With PET-OMat-S (machine-learned potential), we obtain for NbRhCo2 (P4/mmm) (remark: without LO-TO splitting) a highest zone-center phonon frequency of 234 cm⁻¹.
With PBE+U, we obtain for Sr2Lu2MnO6 (Cmce) a lattice constant a of 5.263 Å, a lattice constant b of 22.20 Å and a lattice constant c of 5.925 Å.
With LDA, we obtain for Cd2Au2O5 (P-3m1) a density of states within about 0.2 eV of the Fermi level of 0.573 states/eV per atom.
Calculations on Cd2SSe (P3m1) (50% unlike-species pairs, P3m1 ordering) with GGA-PBEsol yield a lattice constant a of 4.216 Å, a lattice constant c of 13.77 Å, a density of 5.264 g/cm³ and a mean distance to the nearest neighbour of 2.555 Å.
Calculations on MgZnO2 (R-3m) with r²SCAN yield a static dielectric constant of 16.
With GGA-PBE, we obtain for rutile SnO2 (P42/mnm) (-1% biaxial strain in the (001) plane) an energy relative to the unstrained cell of 2.397 meV/atom and a mean in-plane stress, positive in tension of -2.721 GPa.
With GGA-PBE, we obtain for BaSrZr2O6 (Pmm2) (biaxial ε∥ = -0.75%, (001) plane) (remark: doubtful) a hole mass (harmonic mean over directions) of 1.450 m_e.
With GLLB-SC, we obtain for Ta3VO10 (Pm) (biaxial ε∥ = +1%, (001) plane) a calculated band gap of 2.8 eV.
With GGA-PBE, we obtain for W3TlO9 (P6mm) (-3.6% biaxial strain in the (10-10) plane, other dimensions held) a mean distance to the nearest neighbour of 1.978 Å, a shortest distance from Tl to its first shell of neighbours of 3.147 Å and a longest distance from Tl to its first shell of neighbours of 3.177 Å.
With GGA-PBE, we obtain for Ti3V2Ge3 (P63/mcm) (+0.8% [0001] uniaxial strain) a volume of 15 Å³ per atom.
Calculations on a sheet of SnSe2 with GGA-PBE yield a mean distance to the nearest neighbour of 2.742 Å, a height between the outermost atoms of 3.187 Å, a lattice constant a of 3.864 Å and a mean distance from the Se site to its 3 nearest neighbours of 2.742 Å.
As measured, KCrF3 (I4/mcm) has a volume of 14.69 Å³/atom (diffraction). Calculations on cubic potassium chromium trifluoride with GGA-PBEsol yield a volume of 14 Å³ per atom.
Calculations on RuPdGe2 (Pmn21) (biaxial ε∥ = -1.5%, (100) plane) with PET-OMat-S (machine-learned potential) yield a volume of 16 Å³ per atom.
Experiment gives unstrained NiO (rock salt, Fm-3m) an ordered moment of 2 μB (for Ni). With LDA (VWN), we obtain for rock-salt nickel oxide (biaxial ε∥ = -1.5%, (001) plane) (remark: not the ground state) a density of states within about 0.2 eV of the Fermi level of 0.947 states/eV per atom, a mean Fermi velocity of 4.104 10⁵ m/s and a largest spin moment on one atom of 0.000 μB.
With GGA-PBEsol, we obtain for La2ScAlO6 (I4/m) (4 GPa) a hole mass (harmonic mean over directions) of 0.949 m_e.
In the lab, unstrained BN (hexagonal, P63/mmc) shows a band gap of 6.5 eV (approximate). Calculations on h-boron nitride (P63/mmc) (+2.4% [11-20] uniaxial strain) with GW (G0W0 from PBE) yield a calculated band gap of 5.0 eV.